Simulation summary

[PBEsol] GaAl2N3 (Cm), Cm order with 39% unlike pairs: calculated energy band gap = 3.07 eV; vs measured: GaAl2N3 (alloy, P63mc): band gap 4.87 eV (film, optical transmittance and reflectance)
[rev-vdW-DF2] ReZrS2Se2 (P-6m2): theoretical density = 6.498 g/cc, average nearest-neighbour interatomic distance = 2.551 Å, unit cell dimension a = 3.451 Å, c-axis lattice parameter = 12.38 Å, mean distance between the zirconium site and the 6 closest atoms = 2.660 Å
[SevenNet-0 (machine-learned potential)] ordered SrTe0.75Se0.25 (Pm-3m): enthalpy of formation = -1.82 eV/atom
[r2SCAN] ordered AlP0.6As0.4 (I-4m2): V/N = 21.5 Å^3/atom
[HSEsol] InN (F-43m), (001)-plane biaxial strain: -1%: calculated smallest valence-to-conduction band gap at the same k-point = 0.475 eV; vs measured: unstrained InN (zincblende, F-43m): band gap 0.61 eV (direct)
[PBE] Y2C2N4O (C2/c), (001)-plane biaxial strain: +1% (remark: doubtful): electron band mass = 1.74 mₑ
[PBEsol] monoclinic NaOH (P21/m): unit cell dimension a = 3.407 Å, b-axis lattice constant = 3.371 Å, c-axis lattice parameter = 5.655 Å, theoretical density = 2.139 g/cc, average nearest-neighbour interatomic distance = 1.419 Å, β (conventional cell) = 107.0 deg; vs measured: NaOH (Cmcm): density 2.03 g/cm³
[r2SCAN+rVV10] Ta2PtP3F3 (Cm) (remark: doubtful): hole effective mass (harmonic mean over directions) = 0.689 mₑ